formula, space group, functional, theoretical bandgap [eV], expt.
ZrTiO4, P2/c, HSE, 4.4, "ZrTiO4 (alloy, Pbcn): band gap 3.65 eV (diffuse reflectance at room temperature)"
cubic Mg4As2Se, #227, HSE, 1.2, -
triclinic Hf3TiGe7TcF32, #1, HSE, 3.5, -
orthorhombic ordered Cs2Ba0.5Ca0.5H4, #65, DD-r2SCANH with spin-orbit coupling, 5.1, -
ZnBeO2, I-42d, DD-RSH-CAM with spin-orbit coupling, 6.3, -
beta-lithium metatitanate, -, HSE, 4.8, -
monoclinic HgCuSi3P5, #5, DD-r2SCANH with spin-orbit coupling, 1.1, -
orthorhombic Bi3Sr2O6, #44, HSE, 1.8, -
tetragonal VMn4N5, #82, HSE, 0.4, -
monoclinic CuRbS4, #15, HSE, 2.2, -
chalcopyrite-type BeSiP2, -, HSE06+D3, 1.7, -
monoclinic Bi2Sr2O2S3, #12, r²SCAN, 1.8, -